W2Ti in No. 65 | EAM (force field) | atomic volume 16.4 A^3/atom
BiSnSbTe4 in No. 160 | DFT (LDA) | atomic volume 31.5 A^3/atom
TaW2N3 in P-62c | DFT-PBE | atomic volume 10.5 A^3/atom
Zr4Hf8LuY3 in No. 187 | MACE-MPA-0 (machine-learned potential) | atomic volume 24.5 A^3/atom
AlGaNAs in No. 160 | PET-OMAD-S (machine-learned potential) | atomic volume 16.5 A^3/atom
Au | DFT-PBEsol | atomic volume 17.3 A^3/atom [expt.: volume 16.88 Å³/atom (293 K, diffraction)]
ordered AlP0.5As0.5 in No. 160 | DFT-PBEsol | atomic volume 21.7 A^3/atom
NiIrTi2Si2 in No. 31 | DFT (r2SCAN) | atomic volume 13.8 A^3/atom